* 1T-SnSe2 (space group P-3m1), +3% uniaxial strain along [11-20]: r2SCAN+D3(BJ) lattice parameter a 3.834 angstrom, cell parameter along the c axis 6.159 angstrom, calculated density 5.757 g/cc, mean NN distance 2.693 angstrom, shortest Sn nearest-neighbour distance 2.693 angstrom, d_max from Sn to its first coordination shell 2.740 angstrom [observed: unstrained SnSe2 (P-3m1): a = 3.811, c = 6.137 Å (powder X-ray diffraction); unstrained SnSe2 (trigonal, P-3m1): density = 6.01 g/cm³]
* CsRbH2S2 (space group Pm), +0.75% (100) biaxial strain: DFT-HSE06 lattice parameter a 4.749 angstrom, cell length b 5.343 angstrom, cell parameter along the c axis 7.216 angstrom, calculated density 2.627 g/cc, mean NN distance 1.968 angstrom, shortest H nearest-neighbour distance 1.343 angstrom
* InGaP2 (space group P3m1): DFT-PBEsol lattice parameter a 3.986 angstrom, cell parameter along the c axis 6.594 angstrom, calculated density 4.511 g/cc, mean NN distance 2.405 angstrom, shortest In nearest-neighbour distance 2.493 angstrom, d_max from In to its first coordination shell 2.545 angstrom
* Ti3Mo2Zn (space group Cmmm): DFT-r2SCAN lattice parameter a 4.446 angstrom, cell length b 12.97 angstrom, cell parameter along the c axis 3.239 angstrom, calculated density 7.126 g/cc, mean NN distance 2.674 angstrom
* Pb3SSe2 (space group C2/c): DFT-r2SCAN lattice parameter a 7.481 angstrom, cell length b 12.97 angstrom, cell parameter along the c axis 7.484 angstrom, calculated density 7.872 g/cc, mean NN distance 3.018 angstrom, ∠(a, c) of the conventional cell 109.5 °
* Mg3HgTe4 (space group P-43m): DFT-HSE06 lattice parameter a 6.488 angstrom, calculated density 4.767 g/cc, mean NN distance 2.803 angstrom, shortest Te nearest-neighbour distance 2.797 angstrom, d_max from Te to its first coordination shell 2.847 angstrom
* SiO2 (space group C2), -2.4% biaxial strain in the (010) plane: DFT-HSE06 lattice parameter a 4.980 angstrom, cell length b 8.744 angstrom, cell parameter along the c axis 8.164 angstrom, calculated density 2.246 g/cc, mean NN distance 1.606 angstrom, shortest Si nearest-neighbour distance 1.602 angstrom [observed: unstrained SiO2 (amorphous, silica glass): density = 2.21 g/cm³]
* CoNi3Ga4Ge4 (space group I-42m), -1.2% uniaxial strain along [110]: DFT-r2SCAN lattice parameter a 5.601 angstrom, cell parameter along the c axis 10.91 angstrom, calculated density 7.805 g/cc, mean NN distance 2.452 angstrom, shortest Ni nearest-neighbour distance 2.444 angstrom, d_max from Ni to its first coordination shell 2.801 angstrom
* RaS2 (space group C2/c), -1.6% (001) biaxial strain: DFT-HSE06 lattice parameter a 9.347 angstrom, cell length b 4.831 angstrom, cell parameter along the c axis 9.437 angstrom, calculated density 5.104 g/cc, mean NN distance 2.484 angstrom, shortest S nearest-neighbour distance 2.105 angstrom
* K2H6PbO6 (space group R-3): DFT-r2SCAN lattice parameter a 6.647 angstrom, cell parameter along the c axis 12.82 angstrom, calculated density 3.935 g/cc, mean NN distance 1.295 angstrom [observed: a = 6.625, c = 12.998 Å (single crystal, single-crystal X-ray diffraction)]
* In2GaN3 (space group Pm): DFT-HSE06 lattice parameter a 5.919 angstrom, cell length b 3.400 angstrom, cell parameter along the c axis 8.356 angstrom, calculated density 6.742 g/cc, mean NN distance 2.034 angstrom, ∠(a, c) of the conventional cell 90.29 °
* GeO2 (space group Ima2): DFT-r2SCAN (remark: doubtful: two programs disagree under PBEsol) lattice parameter a 10.90 angstrom, cell length b 8.323 angstrom, mean NN distance 1.736 angstrom, shortest Ge nearest-neighbour distance 1.727 angstrom, d_max from Ge to its first coordination shell 1.751 angstrom
* trirutile MgTa2O6, +0.8% uniaxial strain parallel to [110]: DFT-HSE06 lattice parameter a 4.743 angstrom, cell parameter along the c axis 9.163 angstrom, calculated density 7.770 g/cc, mean NN distance 1.987 angstrom, shortest Mg nearest-neighbour distance 2.083 angstrom, d_max from Mg to its first coordination shell 2.120 angstrom [observed: unstrained MgTa2O6 (trirutile, P42/mnm): a = 4.719, c = 9.2 Å]
* HgMg2ZnSeTe3 (space group Amm2): DFT-r2SCAN lattice parameter a 4.441 angstrom, cell length b 8.960 angstrom, cell parameter along the c axis 12.48 angstrom, calculated density 5.194 g/cc, mean NN distance 2.669 angstrom
* WTe2 (space group R3m): r2SCAN+rVV10 lattice parameter a 3.549 angstrom, cell parameter along the c axis 21.50 angstrom, calculated density 9.329 g/cc, mean NN distance 2.726 angstrom, min. NN distance for W 2.726 angstrom [observed: WTe2 (Pmn21): density = 9.43 g/cm³]
* Li2CdSiSe2STe (space group Cm), +1.6% (001) biaxial strain: DFT-r2SCAN lattice parameter a 8.352 angstrom, cell length b 8.302 angstrom, cell parameter along the c axis 6.971 angstrom, calculated density 3.958 g/cc, mean NN distance 2.358 angstrom, shortest Te nearest-neighbour distance 2.522 angstrom